Computed values

With PBE+D3(BJ), we obtain for Sb2BiClI2 (Pmc21) a ρ of 6.026 g/cm^3, an average nearest-neighbour interatomic distance of 2.962 Å, a lattice constant a of 4.089 Å, a lattice parameter b of 10.64 Å, a c-axis length of 9.394 Å and a ⟨d_NN⟩ (Bi site, 3-fold coordination) of 2.987 Å.
With PET-OMat-S (machine-learned potential), we obtain for TiFe3 (P4/mmm, tetragonal) an average volume per atom of 12.2 A^3/atom.
Calculations on Pb2ZrSnO6 (P4mm, tetragonal) with DFT (PBE) yield an average electron effective mass of 0.40 m0.
With DFT (PBE), we obtain for NiCu2Al (Cmmm, orthorhombic) a calculated band gap of 0.00 eV.
Calculations on In2GaAlS6 (P-6m2) with DFT (PBEsol) yield a hole conductivity effective mass (directional harmonic mean) of 0.790 m0, a G_VRH of 30.07 GPa, a VRH Young's modulus of 80.47 GPa, a C11 of 117.0 GPa and a C12 of 82.74 GPa.
Calculations on ScBi3O6 (R3, rhombohedral) with DFT (PBE) (remark: doubtful) yield an average electron effective mass of 1.00 m0.
With HSE06@PBE, we obtain for CdHg5Te6 (C2, monoclinic) a calculated minimum direct band gap of 0.896 eV.
With MACE-MPA-0 (machine-learned potential), we obtain for CuCd2ZnO4 (P3m1, trigonal) a C44 of 15.14 GPa.
With DFT (PBE), we obtain for Hf2ZrSiO8 (Cmm2, orthorhombic) an average electron effective mass of 0.75 m0.
Calculations on Y2Tl5In (I4/mmm) with DFT (PBE) yield a G_VRH of 15.70 GPa, a VRH Young's modulus of 42.45 GPa, a C11 of 72.50 GPa, a C12 of 33.54 GPa, a C13 of 38.88 GPa and a C33 of 63.96 GPa.
With DFT (PBEsol), we obtain for In2AlN3 (Imm2, orthorhombic) a softest optical mode frequency at q = 0 (negative if unstable) of 107.7 cm-1.
Calculations on Ge2Sc2Te5 (P-3m1) (+1.2% biaxial strain in the (0001) plane) with rVV10 yield a calculated band gap of 0.78 eV.
With r2SCAN meta-GGA, we obtain for Al4P2AsSb (Pmm2) (+1.5% uniaxial strain along [100], other dimensions held) a calculated band gap of 1.03 eV.
Calculations on a nanosheet of BiSb3S6 (+2% in-plane uniaxial strain perpendicular to the shortest lattice vector, other dimensions fixed) with DFT-LDA (remark: doubtful) yield an ionization potential (IP) of 5.33 eV.
With r2SCAN meta-GGA, we obtain for HfTaC2 (Cm) (-2% biaxial strain in the (001) plane) an average volume per atom of 11.4 A^3/atom.
Calculations on zinc blende CdTe (F-43m, cubic) with B3LYP yield a calculated band gap of 1.90 eV. In the lab, it shows a band gap of 1.5 eV (zinc blende).
With HSE06@PBE, we obtain for a nanosheet of Ga2SeS (remark: doubtful) a conduction band minimum below the vacuum level of 3.76 eV.
With rSCAN, we obtain for rhombohedral GeSe (R3m) (-1% biaxial strain in the (0001) plane) (remark: doubtful: it relaxed to a cell whose proportions differ from the given one's by over 8%) an average volume per atom of 23.8 A^3/atom. As measured, unstrained GeSe (Pnma) has a volume of 22.57 Å³/atom (diffraction).
Calculations on Al2CS (R3m, rhombohedral) (+2% uniaxial deformation along [11-20], cell otherwise fixed) with DFT-LDA (remark: without LO-TO splitting) yield a highest Γ-point phonon frequency of 743 cm-1.
Calculations on AlV (P-6m2) (+0.75% biaxial strain in the (0001) plane) with MACE-MPA-0 (machine-learned potential) yield an E_strain of 1.344 meV/atom and a mean in-plane stress σ_∥ (positive = tensile) of 1.937 GPa.
Calculations on a sheet of Mo2SSe3 with CHGNet 0.3.0 (machine-learned potential) (remark: without LO-TO splitting) yield a highest Γ-point phonon frequency of 361 cm-1.
With vdW-DF2, we obtain for PdAs (Cmc2_1, orthorhombic) an electronic DOS in a window of about ±0.4 eV centered on the Fermi energy of 0.540 states/eV per atom.
With PBE+D4, we obtain for wurtzite AlSb (P63mc) (-1.2% biaxial strain in the (0001) plane) an E_strain of 3.195 meV/atom and a mean in-plane stress σ_∥ (positive = tensile) of -1.505 GPa.
With PET-OMat-S (machine-learned potential), we obtain for Fe3CoPt4Ag4 (Pmm2) a softest optical mode frequency at q = 0 (negative if unstable) of 51.45 cm-1.
With RPBE, we obtain for B2 CoFe (Pm-3m) an average volume per atom of 11.9 A^3/atom. Experimentally, CoFe (Pm-3m) has a volume of 11.66 Å³/atom (diffraction).
With rev-vdW-DF2, we obtain for hexagonal Ni2In (P63/mmc) (at 8 GPa) an electronic DOS in a window of about ±0.2 eV centered on the Fermi energy of 0.636 states/eV per atom.
Calculations on Ge2In2O5 (P-3m1, trigonal) with HSE06@PBE yield a calculated band gap of 1.07 eV.
Calculations on Sn3SiO8 (Immm, orthorhombic) (+0.75% (001) biaxial strain) with DFT (PBEsol) yield an average electron effective mass of 0.21 m0.
With DFT (PBE), we obtain for HfTi3Si2Ge2 (Pm) (-3.6% uniaxial strain along [100], other dimensions held) a calculated band gap of 0.00 eV.
Calculations on CaCu3Mn4O12 (Im-3, cubic) with PBE+U yield a formation energy of -1.73 eV atom⁻¹.
Calculations on SnSe2 (Ibam, orthorhombic) (+1% [100] uniaxial strain) with HSE06@PBE yield a calculated band gap of 2.17 eV. Experiment gives SnSe2 (P-3m1) a band gap of 1.03 eV (n-type).
Calculations on gamma-InSe (-0.5% (0001) biaxial strain) with PBE+D3(BJ) yield a hole conductivity effective mass (directional harmonic mean) of 0.122 m0, an E_strain of 0.338 meV/atom and a mean in-plane stress σ_∥ (positive = tensile) of -0.371 GPa. Measurements on unstrained InSe (gamma-rhombohedral, R3m) find a hole mass of 0.17 m_e (along c, quoted measured value from earlier work).